When NbCrTe5 (space group P21/m) is calculated with GGA-PBEsol, the volume per atom is 26.1 Å³ per atom.

We ran HSE on MgCN₂ (space group I4̄2d) and found that its volume per atom is 14.1 Å³ per atom.

When Zr4Au4AlGa3 (space group P-43m) is calculated with MACE-MPA-0 (machine-learned potential), the volume per atom is 21.0 Å³ per atom.

We ran r²SCAN on CoSn₄ (space group I4₁/acd) and found that its volume per atom is 22.5 Å³ per atom.

We ran HSE06+D3 on YInSe3 (space group Cm) and found that its volume per atom is 29.0 Å³ per atom.

We ran r²SCAN on ZrTa2Ir2Ga2 (space group R-3m) and found that its volume per atom is 18.2 Å³ per atom.

We ran rVV10 on TaMoS₄ (space group Pmma) and found that its volume per atom is 19.3 Å³ per atom.

When CdSiAsP (space group I2₁2₁2₁) is calculated with GGA-PBEsol, the volume per atom is 22.2 Å³ per atom.

We ran r²SCAN on Mn₅FeNi₄ (space group P4/m) and found that its volume per atom is 12.5 Å³ per atom.

We ran OFR2 on Nb₆FeRu (space group Pm3̄) and found that its volume per atom is 16.3 Å³ per atom.

We ran SevenNet-0+D3(BJ) (machine-learned potential) on TiSnGe₂O₈ (space group Immm) and found that its volume per atom is 10.5 Å³ per atom.

When MgCdZnTe₃ (space group Imm2) is calculated with r²SCAN, the volume per atom is 32.5 Å³ per atom.

We ran GGA-PBEsol on CoPtNi₃ (space group I4mm) and found that its volume per atom is 11.5 Å³ per atom.

We ran vdW-DF2 on La₆IrTe₂ (space group P6̄2m) and found that its volume per atom is 34.4 Å³ per atom.

When ScVIr₆ (space group P4/mmm) is calculated with SOGGA, the volume per atom is 14.1 Å³ per atom.

We ran GGA-PBEsol on HfZr₂N (space group Cmc2₁) and found that its volume per atom is 17.3 Å³ per atom.

When Sr₂IrBiO₆ (space group P1̄) is calculated with MACE-MPA-0 (machine-learned potential) (remark: not the ground state; doubtful), the volume per atom is 14.7 Å³ per atom.

We ran MACE-MPA-0 (machine-learned potential) on NiAlP (space group F-43m) and found that its volume per atom is 13.8 Å³ per atom.

In experiments on ZrSi (Pnma), the volume is 17.41 Å³/atom (diffraction). When α-ZrSi is calculated with PET-MAD-S 1.6 (machine-learned potential), the volume per atom is 17.7 Å³ per atom.

We ran GGA-PBEsol on Ga3Al2N2Sb2P (space group Cm) and found that its volume per atom is 18.4 Å³ per atom.

We ran SevenNet-0+D3(BJ) (machine-learned potential) on ZnAlInSiN₄ (space group I4̄) and found that its volume per atom is 11.6 Å³ per atom.

We ran r²SCAN+rVV10 on W2Cr4GeSi (space group P4/mmm) and found that its volume per atom is 13.1 Å³ per atom.

We ran GGA-PBEsol on VGe₂O₆ (space group C2/c) and found that its volume per atom is 12.5 Å³ per atom.

We ran HSE on K2Li3Br5 (space group C2/m) and found that its volume per atom is 27.8 Å³ per atom.